Calculated properties

L12 Au$_{3}$Cu, uniaxially strained by +2% along [001] / r2SCAN meta-GGA / wavenumber of the lowest-lying optical phonon at the Brillouin zone centre (negative if imaginary) 75.89 cm⁻¹
ordered MoS$_{1.25}$Se$_{0.75}$ in P3m1, under biaxial strain of -2.4% in the (0001) plane / PBE+D3(BJ) / ε$_{⊥}$ (normal to the (0001) plane) 0.899 %
TaNb in P4/mmm / DFT (PBE) / calculated density 12.49 g/cc / mean NN distance 2.870 Å
tin oxide (SnO$_{2}$) in Fd$\bar{3}$m / DFT (PBEsol) (remark: without LO-TO splitting) / highest optical phonon frequency at Γ 946 cm⁻¹ [measured: SnO2 (rutile, P42/mnm): highest zone-centre phonon 779.2 cm⁻¹ (powder, Raman)]
Cl2 Cs1 I1 Ti1 in P4/mmm, uniaxially strained by -1.5% along [100] / revPBE / volume per atom 33 Å³/atom
InFeO3 in Pm-3m / DFT (PBE) (remark: doubtful: it includes the strain energy of another functional's geometry) / E$_{form}$ -1.0 eV per atom
B1 Ga1 P2 in R3m / DFT-LDA (remark: without LO-TO splitting) / highest optical phonon frequency at Γ 732 cm⁻¹
zinc-blende HgSe in F-43m, +2.4% biaxial strain in the (111) plane / DFT (PBEsol) / volume per atom 30 Å³/atom [measured: unstrained HgSe (F-43m): volume 27.98 Å³/atom (diffraction)]
YVO3 in P63/mmc / DFT (PBE) / E$_{form}$ -2.9 eV per atom
cubic Y2O3 in Ia-3, -3% biaxial strain in the (001) plane / DFT (PBEsol) / volume per atom 14 Å³/atom [measured: unstrained Y2O3 (Ia-3): volume 15.07 Å³/atom (298 K, diffraction)]
cubic Rb$_{2}$S / r2SCAN meta-GGA / volume per atom 39 Å³/atom [measured: volume 37.31 Å³/atom (diffraction)]
Zn3GeSe4, sheet / DFT (PBE) (remark: doubtful) / WF 4.9 eV
Zn3Ga2O6 in R3m, -1% biaxial strain in the (0001) plane / DFT (PBE) / energy relative to the unstrained structure 2.270 meV per atom / direction-averaged in-plane stress σ$_{ip}$ (positive for tension) -2.957 GPa
B3 In1 P4 in P$\bar{4}$3m, uniaxially strained by +2.4% along [111] / DFT (PBE) / volume per atom 15 Å³/atom
Cl2 H1 Na1 Zn1 in Pmmm / DFT (PBEsol) / computed direct gap E$_{g}$,dir 3.345 eV
lithium bismuth niobium oxide (Li$_{2}$BiNbO$_{6}$) in R3 / DFT (PBEsol) / E$_{form}$ -1.9 eV per atom
Al1 As2 Ga2 Sb1 in Cm / HSE06 hybrid DFT / computed direct gap E$_{g}$,dir 1.151 eV
C1 S2 Ti2 in I4/mmm, under biaxial strain of -1% in the (001) plane / PBE+D3(BJ) (remark: doubtful) / c lattice constant 10.23 Å
TaNbW2C2N2 in Pmm2, no. 25, +1.5% equibiaxial strain in (001) / DFT (PBEsol) / density of electronic states g(E) within roughly 0.2 eV on either side of the Fermi level 0.117 states/eV per atom / energy relative to the unstrained structure 11.79 meV per atom / direction-averaged in-plane stress σ$_{ip}$ (positive for tension) 11.99 GPa
TiAl3O6 in R3 / DFT (PBEsol) / calculated density 4.117 g/cc / mean NN distance 1.880 Å / length of lattice vector a 4.874 Å / c lattice constant 13.22 Å / ⟨d⟩ from the Ti site to its 3 NNs 1.979 Å
tungsten titanium vanadium sulfide (WTi$_{2}$VS$_{8}$) in Cmm2 / DFT-LDA / density of electronic states g(E) within roughly 0.4 eV on either side of the Fermi level 0.575 states/eV per atom
titanium vanadium oxide (TiVO$_{4}$) in P$\bar{4}$2$_{1}$m, under biaxial strain of -1.5% in the (100) plane / DFT (PBEsol) / density of electronic states g(E) within roughly 0.4 eV on either side of the Fermi level 0.391 states/eV per atom / spin polarization near the Fermi level 80.24 % / largest local spin magnetic moment μ$_{spin}$ 0.901 Bohr magnetons / direction-averaged in-plane stress σ$_{ip}$ (positive for tension) -4.342 GPa
skutterudite RhSb$_{3}$, under biaxial strain of -2.4% in the (001) plane / DFT-LDA / calculated density 8.264 g/cc / mean NN distance 2.562 Å / shortest Sb–X distance (X in the first shell) 2.549 Å / longest Sb bond length in the first coordination shell 2.935 Å / ε$_{⊥}$ (normal to the (001) plane) 1.453 % [measured: unstrained RhSb3 (skutterudite, Im-3): density 7.9 g/cm³ (298 K, X-ray density)]
alpha-LiAlO2 in R-3m, -0.5% biaxial strain in the (0001) plane / PET-OMat-S (machine-learned potential) (remark: without LO-TO splitting) / highest optical phonon frequency at Γ 704 cm⁻¹
thorianite (ThO$_{2}$), applied [001]–[110] shear of +1.8% / r2SCAN meta-GGA / mean NN distance 2.409 Å / shortest O–X distance (X in the first shell) 2.409 Å / longest O bond length in the first coordination shell 2.443 Å
C1 F1 K1 Mg1 O3 in P$\bar{6}$m2 / DFT (PBE) / computed direct gap E$_{g}$,dir 3.563 eV
ordered InP$_{0.4}$As$_{0.6}$ in Cm / PET-OMat-S (machine-learned potential) / E$_{form}$ -0.2 eV per atom
C3 Hf4 N5 Zr4 in Cm / PET-MAD-S 1.6 (machine-learned potential) (remark: without LO-TO splitting) / highest optical phonon frequency at Γ 610 cm⁻¹
ordered ZnS$_{0.5}$Se$_{0.25}$Te$_{0.25}$ in P3m1 / PET-OMat-S (machine-learned potential) / B$_{0}$ 56 GPa
C1 Hf2 O2 in I4/mmm / r²SCAN+D3(BJ) / volume per atom 15 Å³/atom
GeSi3O8 in C2, +1.6% uniaxial strain along [010] / rigid-ion Morse (force field) / volume per atom 15 Å³/atom
ordered In$_{0.8}$Ga$_{0.2}$P$_{0.2}$As$_{0.8}$ in R3m / optB88-vdW / computed band-gap energy 0.0 eV